HSE06 hybrid DFT run on Y3CoZn2 (space group P4/mmm) finished: elastic modulus C13 = 45.09 GPa, elastic modulus C33 = 96.37 GPa, elastic modulus C44 = 52.13 GPa, maximum local spin moment = 1.734 Bohr magnetons, Poisson's ratio (Hill) = 0.233, polycrystalline longitudinal sound velocity = 4.540 km s⁻¹
GGA-PBEsol run on Ca6SiGeO2 (space group Fm-3m, No. 225) finished: G_Hill = 53.60 GPa, E_VRH = 125.8 GPa, ω_max(Γ) of the simulation cell = 392.1 cm⁻¹, Poisson's ratio (Hill) = 0.174, polycrystalline longitudinal sound velocity = 6.682 km s⁻¹, transverse acoustic velocity v_T in polycrystalline form = 4.198 km s⁻¹
MACE-MPA-0 (machine-learned potential) run on Ru4NiCo (space group P4/mmm, No. 123) (remark: without LO-TO splitting) finished: highest phonon wavenumber at q = 0 (without LO–TO splitting) = 224 cm⁻¹
vdW-DF-cx run on Zn3FeZr2 (space group R-3m, No. 166) finished: density of electronic states g(E) within roughly 0.4 eV on either side of the Fermi level = 0.924 states/eV per atom, maximum local spin moment = 1.711 Bohr magnetons
r2SCAN meta-GGA run on Al3InN3P (space group Pm, No. 6), -1.5% (001) biaxial strain finished: longest P bond length in the first coordination shell = 2.319 angstrom, ε_⊥ (normal to the (001) plane) = 1.079 %
r2SCAN meta-GGA run on titanium(III) nitride (space group R3m, No. 160) (remark: doubtful) finished: ρ(300 K) = 49.7 μΩ-cm [observed: TiN (face-centred cubic, Fm-3m): resistivity = 25 μΩ cm (298 K)]
SOGGA11 run on Zn3Se2S (space group Cmc21) finished: energy relative to the composition-weighted average of ZnS and ZnSe in their P63mc forms = 3.482 meV atom⁻¹
r2SCANh run on TiSi4C5 (space group I-4, No. 82), +3.6% (001) biaxial strain finished: computed E_gap = 2.74 eV
DFT-LDA run on Ba2SrSiCl2 (space group Immm) finished: volume = 30.8 Å³ per atom
HSE06 hybrid DFT run on AlInSc2N4 (space group P3m1, No. 156) finished: volume = 13.6 Å³ per atom
ωB97X run on Cd2YSbO6 (space group R3, No. 146) finished: computed E_gap = 8.48 eV
PBEsol+DMFT run on AuPd3 (space group I4/mmm, No. 139) finished: largest long-lived d-shell local moment in the paramagnetic state = 0.115 Bohr magnetons, max. d-shell μ_inst = 0.695 Bohr magnetons, mass enhancement factor = 1.203
GGA-PBEsol run on Al3InSbAs3 (space group Pm, No. 6), in the InGa3SbAs3 lattice finished: computed E_gap = 0.64 eV
HSE06 hybrid DFT run on Cr3Ge (space group Pm-3n, No. 223), -3% (001) biaxial strain finished: volume = 11.0 Å³ per atom
r2SCAN meta-GGA run on BiBa2Na2Sb (space group P-4m2, No. 115) (remark: without LO-TO splitting) finished: highest phonon wavenumber at q = 0 (without LO–TO splitting) = 146 cm⁻¹
PET-MAD-S 1.6 (machine-learned potential) run on Cu6AuSi (space group P-6m2, No. 187) (remark: without LO-TO splitting) finished: highest phonon wavenumber at q = 0 (without LO–TO splitting) = 250 cm⁻¹
DFT-LDA run on LaLi2AgP2 (space group P-3m1, No. 164), -1.5% [0001] uniaxial strain finished: volume = 16.8 Å³ per atom
HISS run on WRuNi2 (space group P4/mmm) finished: computed E_gap = 0.00 eV
r2SCAN meta-GGA run on CaAu (space group Cmcm, No. 63) finished: volume = 28.2 Å³ per atom
GFN1-xTB (tight binding) run on TiSi3C4 (space group P-4m2, No. 115) (remark: without LO-TO splitting) finished: highest phonon wavenumber at q = 0 (without LO–TO splitting) = 767 cm⁻¹
r2SCAN meta-GGA run on GaAl2Zn6V3 (space group C2/m, No. 12), pressurized to 2 GPa finished: lowest Γ-point phonon frequency excluding acoustic modes (imaginary reported as negative) = 125.1 cm⁻¹
rVV10 run on HfSSe (space group P3m1, No. 156), -2% (0001) biaxial strain (remark: without LO-TO splitting) finished: highest phonon wavenumber at q = 0 (without LO–TO splitting) = 317 cm⁻¹
GLLB-SC run on Ga4Te3Se (space group P3m1, No. 156) finished: direction-averaged hole mass m_h (harmonic mean) = 0.306 m_0
GGA-PBEsol run on SnCu2LaGe (space group I4mm, No. 107) finished: formation energy per atom = -0.52 eV atom⁻¹
r2SCAN meta-GGA run on chalcopyrite CuInSe2 (space group I-42d) (remark: doubtful) finished: lattice contribution to the c-axis thermal conductivity at 300 K = 7.322 W/m·K [observed: thermal conductivity = 0.086 W/(cm K) (chalcopyrite)]
HSE06 hybrid DFT run on 2H-CuAlO2 (space group P63/mmc), -2.4% biaxial strain in the (11-20) plane finished: computed E_gap = 3.71 eV
PBEsol+D3 run on delafossite CuGaO2 (space group R-3m), at 7.5 GPa finished: computed E_gap = 1.10 eV [observed: CuGaO2 (R-3m) at ambient pressure: band gap = 2.55 eV (powder, optical absorption)]
PET-OMat-S (machine-learned potential) run on SrSiAs2 (space group I-42d, No. 122) finished: G_Hill = 16.63 GPa, E_VRH = 44.21 GPa, elastic modulus C11 = 105.7 GPa, elastic modulus C12 = 40.21 GPa, elastic modulus C13 = 29.37 GPa, elastic modulus C33 = 37.88 GPa
rVV10 run on B19 WIr (space group Pmma), -2.25% biaxial strain in the (010) plane finished: density of electronic states g(E) within roughly 0.2 eV on either side of the Fermi level = 0.623 states/eV per atom, average Fermi velocity = 5.602 10⁵ m/s, strain energy = 35.58 meV atom⁻¹, ⟨σ_∥⟩ (tension positive) = -16.75 GPa
DFT-LDA run on Al4GaSb2As3 (space group R3m, No. 160) finished: computed E_gap = 0.00 eV
rVV10 run on Cd3GeI8 (space group R-3m, No. 166) finished: m_e* = 0.40 m_0
RS-DDH run on LaCa4B3O10 (space group Cm, No. 8), pressurized to 2.5 GPa finished: computed E_gap = 7.61 eV